Crystal	Space group	measured	Method	Result
rhombohedral LaO2Rb	R-3m	-	HSE06	calculated smallest valence-to-conduction band separation at the same k-point 4.86 eV
monoclinic AuCs5Sn4	Cc	-	HSE06	calculated smallest valence-to-conduction band separation at the same k-point 1.40 eV
tetragonal AgBa4BiTe2	I4/mmm	-	HSE06	calculated smallest valence-to-conduction band separation at the same k-point 1.36 eV
orthorhombic Bi3CaLi3Mg2	Imm2	-	HSE06	calculated smallest valence-to-conduction band separation at the same k-point 1.28 eV; density ρ 4.89 g/cm³
tetragonal AlLiSe2	I-42d	AlLiSe2 (Pna21): band gap = 3.6 eV (powder, optical band gap)	HSE06	calculated smallest valence-to-conduction band separation at the same k-point 4.00 eV; density ρ 3.41 g/cm³; ΔE vs. competing phases -95 meV atom⁻¹
rhombohedral AuGaO2	R-3m	-	HSE06	calculated smallest valence-to-conduction band separation at the same k-point 2.96 eV; density ρ 10.30 g/cm³; ΔE vs. competing phases 31 meV atom⁻¹
monoclinic AlKO8Si3	C2	AlKO8Si3 (K-feldspar): density = 2.6 g/cm³ (specific gravity)	r2SCAN0	calculated smallest valence-to-conduction band separation at the same k-point 7.98 eV; density ρ 2.56 g/cm³; ΔE vs. competing phases 7 meV atom⁻¹
tetragonal F4SrZn	I4_1/a	-	HSEsol	calculated smallest valence-to-conduction band separation at the same k-point 7.54 eV; density ρ 4.50 g/cm³; ΔE vs. competing phases 14 meV atom⁻¹
cubic AgF3Mn	Pm-3m	-	r2SCAN+U	calculated smallest valence-to-conduction band separation at the same k-point 0.34 eV
orthorhombic K2PdS2	Immm	-	HSE06	calculated smallest valence-to-conduction band separation at the same k-point 2.84 eV
tetragonal MgSe4Zn3	I-42m	-	HSE06	calculated smallest valence-to-conduction band separation at the same k-point 2.62 eV; density ρ 4.65 g/cm³; ΔE vs. competing phases 10 meV atom⁻¹
Ba2LuBiO6	R-3	-	HSE06	calculated smallest valence-to-conduction band separation at the same k-point 3.74 eV; calculated band gap with SOC 3.58 eV; density ρ 8.13 g/cm³; ΔE vs. competing phases -82 meV atom⁻¹